crystal	space group	method	result	measured
BaLaCuTe3	#62	HSE06	lattice parameter along the a axis 11.97 Å; b-axis length 4.549 Å; lattice constant c 14.94 Å	a = 11.786, b = 4.513, c = 14.71 Å (diffraction, on the paper's own axes)
InGa2AlAs4	#38	r²SCAN	lattice parameter along the a axis 4.083 Å; b-axis length 8.169 Å; lattice constant c 11.59 Å	-
Y2PdGe2	P4/mbm	r²SCAN	lattice parameter along the a axis 6.873 Å; lattice constant c 4.367 Å	-
RhIn2	#189	r²SCAN	lattice parameter along the a axis 7.399 Å; lattice constant c 3.634 Å; theoretical density 9.617 g/cm^3; ⟨d_NN⟩ 2.772 Å; shortest interatomic distance d_min 2.699 Å	-